Within r²SCAN, CsCl-type AuCd is found to have a V/N of 19 A^3/atom. Measurements on it find a volume of 18.30 Å³/atom (diffraction).
Within LDA, Sn4SSe2Te (space group #25) (under biaxial strain of +2% in the (001) plane) is found to have a V/N of 28 A^3/atom.
niobium sulfide (Nb2S5) (space group #65) was studied in LDA, where its V/N equals 23 A^3/atom.
ordered In0.5Al0.5N (space group #156) (under 20 GPa) was studied in PET-MAD-S 1.6 (machine-learned potential), where its V/N equals 12 A^3/atom.